DFT results

InZnAgTe3 [Cm]
functional: HSE06
calculated E_gap: 1.02 eV

Mo8In15SbO48 [Cmm2]
functional: r2SCANh
calculated E_gap: 0.64 eV

magnesium orthogermanate [Imma]
functional: HSE06
calculated E_gap: 4.97 eV
lab value: Mg2GeO4 (spinel, Fd-3m): optical gap = 5.1 eV (film, spectroscopic ellipsometry)

Pb2TiGeO6 [Fm-3m]
functional: DD-r2SCANH with spin-orbit coupling
calculated E_gap: 3.60 eV

GeSiH2Cl2 [Pmmn]
functional: r2SCAN
calculated E_gap: 3.00 eV

ZnGa2SiN4 [Pmn21]
functional: HSE06
calculated E_gap: 4.11 eV

Ruddlesden-Popper strontium orthotitanate
functional: HSE06
calculated E_gap: 3.52 eV
lab value: band gap = 3.25 eV (powder, photoelectrochemical photocurrent spectrum)

TiRh2Zn3O8 [C2/m]
functional: HSE06
calculated E_gap: 2.90 eV

ScKTe2 [I4/mcm]
functional: HSE06
calculated E_gap: 2.09 eV

HfPtS4 [P-3m1]
functional: HSE06
calculated E_gap: 1.42 eV

chalcopyrite zinc germanium phosphide
functional: HSE06
calculated E_gap: 1.93 eV
lab value: band gap = 2.2 eV

W11Na4Si18 [P4/nmm]
functional: r2SCAN+rVV10
calculated E_gap: 0.00 eV

Rb3B4C32 [P2/m], nonmagnetic calculation
functional: r2SCAN
calculated E_gap: 0.00 eV

yttrium hydride oxide [Pnma]
functional: an optimally tuned hybrid with spin-orbit coupling
calculated E_gap: 5.01 eV
lab value: YHO (fcc): optical gap = 3.6 eV (film, direct allowed transitions, approximate value)

ScCuSrS3 [Cmcm]
functional: HSE06
calculated E_gap: 1.93 eV
lab value: band gap = 2.24 eV (powder, diffuse reflectance)

radium telluride [Fm-3m]
functional: HSE06
calculated E_gap: 2.55 eV

MgGa2SnAs4 [I-42m]
functional: HSE06
calculated E_gap: 1.17 eV

MoZn14Mg6Te3O32 [C2]
functional: HSE06
calculated E_gap: 3.30 eV

Rb4GeO4 [C2/c]
functional: HSE06
calculated E_gap: 4.06 eV

TiZrSr2N4 [P4mm], start: r²SCAN
functional: GW (G0W0@r2SCAN)
calculated E_gap: 2.18 eV

aluminium sulfide [I41/amd]
functional: HSE06+D3
calculated E_gap: 2.58 eV
lab value: Al2S3 (P61): band gap = 4.1 eV

Cu3SbTe4 [I-42m]
functional: HSE06
calculated E_gap: 0.00 eV

Mg2Be8C5 [I4/mmm]
functional: HSE06
calculated E_gap: 1.92 eV

InRbTe2 [C2/c]
functional: r2SCAN+rVV10
calculated E_gap: 1.83 eV